Within r2SCAN meta-GGA, V5Si14 [C2] is found to have a ρ of 4.08 g cm⁻³, an atomisation energy per atom of 4.86 eV atom⁻¹ and a D(E$_{F}$) of 0.406 per eV per atom. Within r2SCAN+D4, In$_{2}$Se$_{7}$ [P2$_{1}$/c] is found to have a formation energy from the elements of -0.32 eV atom⁻¹. Within r2SCAN meta-GGA, B$_{8}$O [R3m] is found to have a ρ of 2.55 g cm⁻³, an E$_{hull}$ (compound itself excluded from the hull) of 26 meV atom⁻¹ and an atomisation energy per atom of 6.38 eV atom⁻¹. OsSi23O48 [C2/m] was studied in r2SCAN0 (remark: the magnetic order is undecided), where its maximum local magnetic moment equals 0.98 Bohr magnetons and its volume magnetization μ$_{0M}$ equals 0.04 T. GaAlSe$_{3}$ [Pnma] was studied in r2SCAN+rVV10, where its formation energy from the elements equals -0.84 eV atom⁻¹. Within r2SCAN+rVV10, Zr$_{2}$SiAs$_{3}$ [P$\bar{4}$m2] is found to have a formation energy from the elements of -0.93 eV atom⁻¹. Th$_{3}$Ni$_{3}$Sb$_{4}$ [P$\bar{4}$m2] was studied in r2SCAN meta-GGA, where its formation energy from the elements equals -0.69 eV atom⁻¹. Hf$_{3}$N$_{4}$ [Pnma] was studied in r2SCAN meta-GGA, where its V/N equals 11.5 A^3/atom. As measured, Hf3N4 (I-43d) has a volume of 10.75 Å³/atom (diffraction). Within the study of a defect (r2SCAN, against HSE06's band edges, with one trapped carrier's self-interaction removed), substitutional boron on the silicon site in ZrSiO$_{4}$ [I4$_{1}$/amd] is found to have a mid-gap defect formation energy in the most favourable chemical-potential limit of 0.04 eV. the CuGeSbTe(0001) surface [R$\bar{3}$m] was studied in r2SCAN+rVV10, where its E$_{surf}$ equals 0.24 J/m^2. Within r2SCAN+rVV10, GdLu$_{2}$Al$_{5}$O$_{12}$ [I4$_{1}$/acd] (remark: the magnetic order is undecided) is found to have a maximum local magnetic moment of 6.87 Bohr magnetons, a volume magnetization μ$_{0M}$ of 0.38 T and an energy of the lowest non-ferromagnetic order relative to the ferromagnetic state of 0.0 meV per magnetic atom. Within r2SCAN meta-GGA, GeO$_{2}$ [Pbcn] is found to have a rigidity modulus of 153 GPa and a Young's modulus of 380 GPa. In the lab, GeO2 (amorphous) shows a Young's modulus of 43 GPa. In the lab, GeO2 (amorphous, vitreous) shows a shear modulus of 18.1 GPa (298 K). GaTi$_{2}$VO$_{8}$ [Pc] was studied in r2SCAN+rVV10, where its ρ equals 4.81 g cm⁻³, its E$_{hull}$ (compound itself excluded from the hull) equals 13 meV atom⁻¹ and its atomisation energy per atom equals 6.25 eV atom⁻¹. Cu16Ta3Nb12WO48 [C2] was studied in r2SCAN meta-GGA, where its bulk modulus equals 54 GPa. Within HSE06 hybrid DFT, thortveitite-type Ca$_{2}$As$_{2}$O$_{7}$ is found to have a computed band gap E$_{g}$ of 5.71 eV. The (101) surface of Li4La2BeSiO8 [P-42m] was studied in r2SCAN meta-GGA (remark: may be polar), where its E$_{surf}$ equals 1.79 J/m^2. Cs$_{2}$S$_{2}$ [Immm] was studied in r2SCAN meta-GGA, where its ρ equals 3.18 g cm⁻³, its E$_{hull}$ (compound itself excluded from the hull) equals -53 meV atom⁻¹ and its atomisation energy per atom equals 2.95 eV atom⁻¹. Measurements on it find a density of 3.83 g/cm³. Dy$_{5}$Co(BO$_{3}$)$_{6}$ [P$\bar{3}$] was studied in r2SCAN meta-GGA, where its V/N equals 11.1 A^3/atom. Within r2SCANh, FrGaSiO$_{4}$ [Pna2$_{1}$] is found to have a computed E$_{g}$ (direct) of 5.45 eV and a ρ of 5.30 g cm⁻³. In$_{4}$S$_{3}$ [Pnnm] was studied in r2SCAN meta-GGA, where its rigidity modulus equals 18 GPa and its Young's modulus equals 44 GPa. Within r2SCAN meta-GGA, Na$_{4}$NiGe$_{4}$O$_{6}$ [F$\bar{4}$3m] is found to have a rigidity modulus of 13 GPa and a Young's modulus of 37 GPa. TiGeAs [P4/nmm] was studied in r2SCAN meta-GGA, where its bulk modulus equals 122 GPa. Within r2SCAN+rVV10, SeO$_{2}$ [P2$_{1}$2$_{1}$2$_{1}$] is found to have a ρ of 4.29 g cm⁻³, an E$_{hull}$ (compound itself excluded from the hull) of 20 meV atom⁻¹ and an atomisation energy per atom of 3.53 eV atom⁻¹. In experiments on SeO2 (downeyite, P42/mbc), the density is 4.161 g/cm³ (X-ray). Substitutional phosphorus on the sulfur site in CdZnBe$_{3}$S$_{5}$ [P1] was studied in r2SCAN+rVV10, against HSE06's band edges, where its depth of the defect's deepest level from the nearer band edge equals 1.26 eV, its acceptor energy level E$_{A}$ measured from the top of the valence band equals 1.26 eV, its classical barrier for nonradiative carrier capture equals 4.02 eV and its acceptor-related emission peak energy equals 2.70 eV.